DFT results

SnGe5 [Imm2, No. 44], (010) biaxial strain, ε = +4.5% by r²SCAN => volume 27 Å³ per atom
SrAsH [P2_1/m, No. 11] by MGGAC => mean electron mass 0.43 electron masses
KSnH [P2_1/m, No. 11] by PBEsol => energy of formation -0.2 eV per atom
NbCo4Al [F-43m], -0.75% uniaxial strain along [001] by r²SCAN => volume 12 Å³ per atom
Pt3SiGe [Cmcm] by PET-OMat-S (machine-learned potential) => shear modulus (Hill average) 53.48 GPa, Young's modulus (Hill average) 145.8 GPa, highest zone-centre vibration of the computed cell 357.6 cm⁻¹, energy of mixing from Pt3Ge2 and Pt3Si2 in the Cmcm structure -13.52 meV/atom, Poisson's ratio (Hill average) 0.363, longitudinal speed of sound in a polycrystal 4.167 km/s
BaPbHf2O6 [Imm2, No. 44] by PBEsol => volume 14 Å³ per atom
TaVIr2O8 [Immm, No. 71] by r²SCAN (remark: without LO-TO splitting) => top optical phonon 827 cm⁻¹
α-gallium oxide by r²SCAN => volume 10 Å³ per atom [lab value: Ga2O3 (C2/m): volume 10.44 Å³/atom (273 K, diffraction)]
ordered SnS1.5Se0.5 [P-1, No. 2], (100) biaxial strain, ε = -0.8% by r²SCAN+D3(BJ)-ATM => volume 24 Å³ per atom
Zn2Hg2SSe3 [P3m1, No. 156] by MACE-MPA-0 (machine-learned potential) => energy of formation -0.4 eV per atom
Ca3MgO [Pm-3m] by AM05 => density of states within about 0.2 eV of the Fermi level 0.598 states/eV per atom
Sc2RuCu2 [I4/mmm, No. 139] by HSE06 => calculated band gap 0.0 eV
Ti2Cd [P63/mmc] by HISS => calculated band gap 0.0 eV
Fe5Al4Si [P4/mmm, No. 123], (110) biaxial strain, ε = +1.5% by HSE06 (remark: doubtful: the cell isn't fully relaxed) => density of states within about 0.2 eV of the Fermi level 0.271 states/eV per atom, spin polarisation near the Fermi level -32.59 %, largest spin moment on one atom 2.775 μB, energy relative to the unstrained cell 55.07 meV/atom, mean in-plane stress, positive in tension 0.829 GPa
BaCaZnBi2 [Cmc2_1, No. 36], (001) biaxial strain, ε = +1.5% by r²SCAN => volume 34 Å³ per atom
SrAlGaS4 [I222, No. 23] by LDA => highest zone-centre vibration of the computed cell 475.4 cm⁻¹, energy of mixing from SrAl2S4 and SrGa2S4 in the I422 structure 1.142 meV/atom